Simulation summary

With HSE06@PBE, we obtain for cristobalite-type GeO2 (001) (P4_12_12) (slab thickness = 18.0 Å) an ionisation energy of 9.39 eV.

With DFT (LDA), we obtain for a two-dimensional structure of PbBrI (R3m) (2 layers thick) (remark: doubtful) an ionisation energy of 6.23 eV.

Calculations on Al4P2AsSb (010) (Cm) (slab thickness = 8.1 Å) with DFT-PBE yield an ionisation energy of 5.35 eV.

With DFT-PBEsol, we obtain for the (010) surface of In2GaAs2Sb (Imm2) (19.3 Å film) an ionisation energy of 4.56 eV.

Calculations on the (001) surface of AgTaS3 (Pnma) (12.3 Å film) with HSE06@PBE yield an ionisation energy of 6.28 eV.

Calculations on TiSiO4 (010) (Cmmm) (slab thickness = 15.7 Å) with HSE03 yield an ionisation energy of 8.37 eV.

With LAK, we obtain for a sheet of AgNO2 (Imm2) (2 layers) an ionisation energy of 6.74 eV.

With DFT (LDA), we obtain for the (100) surface of Al2BN3 (Cmc21) (13.4 Å film) an ionisation energy of 5.25 eV.

With r2SCAN+D3(BJ), we obtain for Ga2AlAs3 (11-20) (P3m1) (slab thickness = 8.0 Å) an ionisation energy of 5.39 eV.

Calculations on a two-dimensional structure of alpha-GeSe (Pnma) (2 layers thick) with DFT (LDA) yield an ionisation energy of 4.78 eV. When GeSe (orthorhombic (GeS-type, Pnma)) is measured, the ionisation energy is 5.47 eV (photoemission).

Calculations on the (010) surface of CdHg2Te3 (Imm2) (13.8 Å film) with DFT-r2SCAN yield an ionisation energy of 5.24 eV.

Calculations on Cd2SeTe (11-20) (P3m1) (slab thickness = 4.5 Å) with optB88-vdW yield an ionisation energy of 5.86 eV.

Calculations on a two-dimensional structure of Sn3SeS2O3 with HSE03 (remark: doubtful) yield an ionisation energy of 6.82 eV.

With SCAN, we obtain for chalcopyrite CuAlS2 (110) (I-42d) (slab thickness = 9.4 Å) an ionisation energy of 5.70 eV.

With DFT-PBE, we obtain for YSc2InN4 (100) (I-4m2) (slab thickness = 9.3 Å) an ionisation energy of 3.45 eV.

With DFT-PBE, we obtain for BaLi2GeS4 (100) (I-42m) (slab thickness = 13.4 Å) an ionisation energy of 6.11 eV.

With DFT-HSE06, we obtain for YInN2 (001) (I4_1/amd) (slab thickness = 4.6 Å) (remark: doubtful: the step to a band edge, which was taken from another method's bands, may not hold here) an ionisation energy of 4.06 eV.

Calculations on SnGe3 (11-20) (R3m) (d_slab = 6.4 Å, hydrogen termination) with revPBE+D3(BJ) yield an ionisation energy of 4.60 eV.

Calculations on a two-dimensional structure of GeCrTe3 (R-3) (2 layers thick) with PBE+D3(BJ) yield an ionisation energy of 4.88 eV.

With DFT-r2SCAN, we obtain for a film with its surfaces parallel to the (001) planes of NaCl (~14 Å thick, outermost Na replaced by K) an ionisation energy of 5.84 eV.

With DFT-PBE, we obtain for Ga2NP (11-20) (R3m) (slab thickness = 5.3 Å) an ionisation energy of 5.19 eV.

Calculations on the (010) surface of Ga3Al2As4Sb (Imm2) (8.3 Å film) with DFT-PBE yield an ionisation energy of 4.81 eV.

With r2SCAN+D3(BJ), we obtain for a two-dimensional structure of W4SSe7 (Cm) (1-layer) (remark: doubtful) an ionisation energy of 5.29 eV.

With rev-vdW-DF2, we obtain for a two-dimensional structure of α-PbO (3 layers thick) an ionisation energy of 4.42 eV.